First-principles data

crystal & symmetry & system & expt. & theory & remark & result \\
\hline
YSc2N3 & I4/mmm & - & - & RPBE & doubtful: it includes the strain energy of another functional's geometry & formation energy per atom -1.83 eV per atom \\
GaAl$_2$PAs$_2$ & P3m1, no. 156 & neutral gallium antisite on the aluminum site (next to 1 As and 3 P), 24-atom supercell & - & DFT (PBEsol) & - & theoretical width of the largest electronic gap close to E$_F$ 1.165 eV; theoretical HOMO-LUMO energy gap ΔE$_{HL}$ 1.165 eV \\
PdAuSn8 & C222 & - & - & PET-MAD-S 1.6 (machine-learned potential) & - & volume 24.9 Å³/atom \\
nickel (Ni) & - & - & bulk modulus = 177.3 GPa (soft) & PET-OMat-S (machine-learned potential) & - & K$_0$ 207 GPa \\
Sn$_2$S$_3$Se & P2/m, no. 10 & chlorine replacing selenium, substitution level 1/4 & - & RPBE+D3 & doubtful: it includes the strain energy of another functional's geometry & energy of substitution -0.49 eV \\
Rb$_2$BrI & P4/mmm, no. 123 & (110) surface, 17.7 Å thick film & - & WC & - & E$_{vac}$ − E$_{CBM}$ 1.73 eV \\
zinc-blende gallium nitride & F$\bar{4}$3m, no. 216 & (110) surface, 11.0 Å thick film & bulk GaN (zincblende, F-43m): band gap = 3.3 eV (low temperature) & PBE0@PBE & - & theoretical energy gap 3.61 eV \\
SnGeSi$_{10}$ & Cm, no. 8 & phosphorus replacing silicon (site 1 of 10), substitution level 1/30 & - & optB88-vdW & - & theoretical HOMO-LUMO energy gap ΔE$_{HL}$ 0.000 eV \\
NaBeAs & P6$_3$/mmc, no. 194 & (11$\bar{2}$0) surface, 3.8 Å thick film & - & DFT (PBEsol) & - & average nearest-neighbor distance ⟨d$_{NN}$⟩ 2.312 Å; separation of the film's two opposite outermost atomic planes 2.416 Å; min. internuclear distance 2.075 Å \\
In5GaTeSe5 & - & sheet & - & PBE0@PBE & doubtful & ionisation energy 6.42 eV \\
AgBiCl$_4$ & - & two-dimensional (2D) nanosheet & - & PBEsol+D3(BJ) & - & E$_{vac}$ − E$_{CBM}$ 4.57 eV \\
VNbO$_4$ & Imm2, no. 44 & (100) surface, 5.9 Å thick film & - & DFT (PBEsol) & - & WF 4.17 eV \\
lithium aluminum disulfide (LiAlS$_2$) & R3m, no. 160 & - & - & DFT (r2SCAN) & - & theoretical energy gap 2.18 eV \\
Hf$_3$S$_3$Te$_2$Se & P31m, no. 157 & two-dimensional (2D) nanosheet, 1-layer & - & DFT (r2SCAN) & doubtful: it includes the strain energy of another functional's geometry & formation energy per atom -1.48 eV per atom \\
ThCd$_3$ & P6$_3$/mmc, no. 194 & (0001) surface, 7.3 Å thick film & - & PET-MAD-S 1.6 (machine-learned potential) & - & surface energy γ 1.10 J/m2 \\
InGaSe$_3$ & R3m, no. 160 & two-dimensional (2D) nanosheet, 2-layer-thick film & - & PBE+D3(BJ) & doubtful & electronic density of states near the Fermi level (within about 0.2 eV) 0.081 states/eV per atom \\
zinc oxide (ZnO) & - & (10$\bar{1}$0) surface, 8.5 Å thick film & ionisation energy = 7.82 eV ((10-10) face) & PBE0@PBE & - & ionisation energy 7.77 eV \\
Ge$_6$Si & C2/m, no. 12 & neutral vacant germanium site (site 5 of 6), Si-rich limit, 42-atom supercell & - & PET-OMat-S (machine-learned potential) & - & formation energy E$_f$ 2.41 eV \\
gold (Au) & - & (110) surface, 11.4 Å thick film & bulk Au (Fm-3m): band gap = 0 eV (a metal, no gap) & DFT (r2SCAN) & - & theoretical energy gap 0.00 eV \\
wurtzite zinc selenide & P6$_3$mc, no. 186 & (10$\bar{1}$0) surface, 10.5 Å thick film & ZnSe (F-43m): electron affinity = 3.9 eV & DFT (PBEsol) & - & E$_{vac}$ − E$_{CBM}$ 4.14 eV \\
Si$_6$Ge$_3$CSn$_2$ & P1, no. 1 & - & - & DFT (PBE) & doubtful: it includes the strain energy of another functional's geometry & ΔE$_{mix}$ vs. Cm Si$_3$Ge$_2$Sn and Cm Si$_3$C$_2$Sn 50.04 meV per atom \\
In$_6$Ga$_2$Te$_7$S & Amm2, no. 38 & - & - & hybrid DFT (HSE06) & - & theoretical energy gap 0.35 eV \\
chalcopyrite silver gallium sulfide & I$\bar{4}$2d, no. 122 & (110) surface, 6.1 Å thick film & - & PET-OMat-S+D3(BJ) (machine-learned potential) & - & surface energy γ 0.60 J/m2 \\
TiCu & P$\bar{6}$m2, no. 187 & (11$\bar{2}$0) surface, 6.8 Å thick film & - & DFT (PBE) & - & electronic density of states near the Fermi level (within about 0.2 eV) 1.288 states/eV per atom \\
BiSbSeTe2 & R3m & sheet, 1 layer & - & r2SCAN+D3(BJ) & doubtful & ionisation energy 5.34 eV \\
SnGeO$_4$ & P2$_1$/c, no. 14 & (001) surface, 7.6 Å thick film & - & DFT (LDA) & doubtful: it includes the strain energy of another functional's geometry & surface energy γ 1.87 J/m2 \\
CuPt-ordered GaAlAs$_2$ & - & (11$\bar{2}$0) surface, 6.0 Å thick film & - & revPBE+D3(BJ) & - & ionisation energy 4.97 eV \\
NbRh & - & (110) thin film, ca. 8 Å thick, outermost rhodium exchanged for iridium & - & DFT (LDA) & - & WF 4.81 eV \\
Bi$_2$Sb$_2$STe$_5$ & P$\bar{1}$, no. 2 & - & - & r2SCANh & - & theoretical width of the largest electronic gap close to E$_F$ 0.489 eV; theoretical HOMO-LUMO energy gap ΔE$_{HL}$ 0.489 eV \\
SnSiC$_2$ & P3m1, no. 156 & neutral vacant tin site (site 2 of 3), 36-atom supercell & - & DFT (PBE) & doubtful: the moment doesn't fit the electron count, so bands are partly filled on this k-mesh & theoretical width of the largest electronic gap close to E$_F$ 0.687 eV; theoretical HOMO-LUMO energy gap ΔE$_{HL}$ 0.000 eV \\
delta-titanium hydride & - & - & volume = 7.42 Å³/atom (diffraction) & DFT (r2SCAN) & - & volume 7.1 Å³/atom \\
AlB3P4 & - & sheet & - & DFT (PBEsol) & - & E$_{vac}$ − E$_{CBM}$ 3.88 eV \\